Ga2BiSbO8 (Immm) | SCAN0 | theoretical band gap: 2.54 eV
In2CS (I-42d), +4.5% uniaxial strain along [110] | DFT-LDA | theoretical smallest direct gap: 0.651 eV
trigonal Sn3Cd3SSe5 (P3m1, trigonal), on the lattice of Pb3Cd3SSe5 | HSE06 hybrid DFT | theoretical smallest direct gap: 1.460 eV
SrSb4O6Br2 (I4/mmm), +0.75% biaxial strain in the (001) plane | HSE06+D3 | strain normal to the (001) plane: -1.222 %
monoclinic C4Cl6Ge2O4Ru (P2_1/c, monoclinic), at 3 GPa | HSE06+D3 | lattice constant a: 7.958 Å | lattice constant b: 9.530 Å | lattice constant c: 11.02 Å | density: 2.950 g/cm³ | mean distance to the nearest neighbour: 1.659 Å | shortest distance from O to its first shell of neighbours: 1.129 Å; vs experiment: C4Cl6Ge2O4Ru (P21/c): b = 10.025 Å (X-ray diffraction, on the paper's own axes)
triclinic Mo4S6TeSe (P1, triclinic) | HSE06+D3(BJ) | theoretical band gap: 1.32 eV
orthorhombic PVO4 (Cmcm, orthorhombic), spins up-down-up-down | PBEsol+U | largest spin moment on one atom: 1.897 μB | energy relative to the parallel start: -14.97 meV per V atom; vs experiment: PVO4 (Cmcm): ordered moment = 0.8 μB (for V, at 2 K, by neutron diffraction, on a powder)
hexagonal Mg6ZnGa2 (P-62m, hexagonal) | r2SCAN meta-GGA | volume: 19.4 Å³/atom
orthorhombic SiCl3At (Pmn2_1, orthorhombic) | rev-vdW-DF2 | formation energy: -1.09 eV/atom
tetragonal Mn3Co4Sn (P4/mmm, tetragonal) | SevenNet-l3i5 (machine-learned potential) | lowest optical phonon at the zone centre (negative if imaginary): 97.20 cm⁻¹
TaCrGe (P-62m) | PET-OMat-S (machine-learned potential) | lowest optical phonon at the zone centre (negative if imaginary): 90.53 cm⁻¹
tetragonal Mn2NiGaN (P4/mmm, tetragonal) | DFT (PBEsol) | net magnetic moment: 0.64 μB/atom
orthorhombic La2Fe2CoPtB4 (C222, orthorhombic) | vdW-DF3-opt1 | density of states within about 0.2 eV of the Fermi level: 0.497 states/eV per atom
orthorhombic PdCo2Sn2 (Pmma, orthorhombic) | DFT (PBEsol) | density: 9.936 g/cm³ | mean distance to the nearest neighbour: 2.554 Å | lattice constant a: 5.314 Å | lattice constant b: 4.130 Å | lattice constant c: 7.032 Å | mean distance from the Pd site to its 12 nearest neighbours: 2.783 Å
rhombohedral Pb6MoW3O18 (R3, rhombohedral) | MACE-MPA-0 (machine-learned potential) | bulk modulus: 40 GPa
cubic La6C2BiSb (Fm-3m, cubic) | HSE03 | density of states within about 0.2 eV of the Fermi level: 0.629 states/eV per atom | shear modulus (Hill average): 42.54 GPa | Young's modulus (Hill average): 105.0 GPa | elastic constant C11: 138.5 GPa | elastic constant C12: 29.57 GPa | elastic constant C44: 36.04 GPa